Computed values

Within PBEsol, Co₄PtGe₄ (I4/mmm) is found to have a net spin moment of 0.1 Bohr magnetons per atom. Within WC, MnPd₅P (P4/mmm) is found to have a net spin moment of 0.6 Bohr magnetons per atom. Experiment gives it a saturation moment per atom of 0.5714 μB (anti-CeCoIn5-type tetragonal, powder, 2 K, isothermal magnetization). V₂AgO₆ (P1̄) was studied in LDA, where its net spin moment equals 0.1 Bohr magnetons per atom. Within HSE06, MnN (I4/mmm) ((001)-plane biaxial strain: +2%) is found to have a net spin moment of 0.0 Bohr magnetons per atom. Within SCAN, MnRu₄CuGa₂ (P4/mmm) is found to have a net spin moment of 0.1 Bohr magnetons per atom. Ba₂LaRuO₆ (R3̄) was studied in PBEsol+SOC, where its net spin moment equals 0.3 Bohr magnetons per atom. Mn₂Au₃ (I4/mmm) ((001)-plane biaxial strain: +2%) was studied in TM, where its net spin moment equals 1.6 Bohr magnetons per atom. Within r²SCAN, CrFe5Pt (R3m) (on the lattice of CrFe5Ni) (remark: doubtful) is found to have a net spin moment of 1.9 Bohr magnetons per atom. Within BLYP, FeWO₄ (P1̄) is found to have a net spin moment of 0.7 Bohr magnetons per atom. DyCu₂Si₂ (I4/mmm) was studied in LDA, where its net spin moment equals 0.9 Bohr magnetons per atom. Within SOGGA, FeIr6Cu (P4/mmm) is found to have a net spin moment of 0.3 Bohr magnetons per atom. Within r²SCAN, BaFeGeO₆ (P312) is found to have a net spin moment of 0.2 Bohr magnetons per atom. Mg₅CrNi₂O₈ (P4/mmm) was studied in r²SCAN, where its net spin moment equals 0.4 Bohr magnetons per atom. Within BEEF-vdW, tetragonal perovskite SrRuO₃ (I4/mcm) (pressure: 4.5 GPa) is found to have a net spin moment of 0.4 Bohr magnetons per atom. As measured, SrRuO3 (Pnma) has a net moment of 0.324 μB/atom (roughly, extrapolated to 0 K, by SQUID magnetometry, on a single crystal). CoNi₄Pd₃ (Cmmm) was studied in r2SCAN+rVV10, where its net spin moment equals 0.8 Bohr magnetons per atom. V₂Pt₂S₆TeSe (Cm) (fixed Nb₂Pt₂S₆TeSe cell) was studied in vdW-DF, where its net spin moment equals 0.2 Bohr magnetons per atom.